Q: What does SevenNet-0 (machine-learned potential) give for Ca2AlO4 [I4/mmm]?
A: The K0 is 133 GPa.

Q: What does SCAN give for Sn2Si2CGe3 [Amm2, no. 38] (remark: doubtful: the k-mesh, or the interpolation on it, may be too coarse)?
A: The electronic DOS in a window of about ±0.2 eV centered on the Fermi energy is 0.116 states/eV per atom.

Task: estimate the r²SCAN+D3(BJ)-ATM result for CaTlO6Br [P312, no. 149].
Answer: formation enthalpy -0.72 eV atom⁻¹

Q: What does HSE06 give for RbScZnCl6 [P312, no. 149]?
A: The formation enthalpy is -1.96 eV atom⁻¹.

Q: What does r²SCAN+D3(BJ) give for SiC [Cmmm] (remark: without LO-TO splitting)?
A: The maximum zone-center phonon frequency (no LO-TO splitting) is 1444 cm⁻¹.
In the lab, SiC (3C (zinc blende), F-43m) shows a highest zone-centre phonon of 797.5 cm⁻¹ (292 K, FTIR reflectance).

Task: estimate the MACE-MPA-0 (machine-learned potential) result for Al4TiGeO10 [Amm2, no. 38] (remark: without LO-TO splitting).
Answer: maximum zone-center phonon frequency (no LO-TO splitting) 868 cm⁻¹

Task: estimate the PET-OMAD-S (machine-learned potential) result for antiperovskite Sc3InC [Pm-3m, no. 221].
Answer: average volume per atom 18.3 Å³ per atom

Q: What does PBEsol give for La3YS6 [P3m1, no. 156] (-1.5% biaxial strain in the (11-20) plane)?
A: The average volume per atom is 24.5 Å³ per atom.

Q: What does r2SCAN give for RbCd3ZnPAs2 [Pmm2] (on the lattice of RbMg3ZnPAs2)?
A: The avg. NN distance rNN is 2.753 Å and the mean Cd-site bond distance (CN = 4) is 2.704 Å.

Q: What does LDA give for La4SeS3Cl4 [Pm, no. 6]?
A: The computed energy gap is 1.52 eV.

Task: estimate the r²SCAN+D4 result for BeO (beryllium oxide) [Pm-3n, no. 223] (at 5 GPa).
Answer: average volume per atom 8.1 Å³ per atom
As measured, BeO (P63mc) at ambient pressure has a volume of 6.90 Å³/atom (diffraction).

Q: What does r²SCAN+SOC give for MnP-type platinum monogermanide?
A: The average volume per atom is 16.4 Å³ per atom.
In the lab, it shows a volume of 16.08 Å³/atom (diffraction).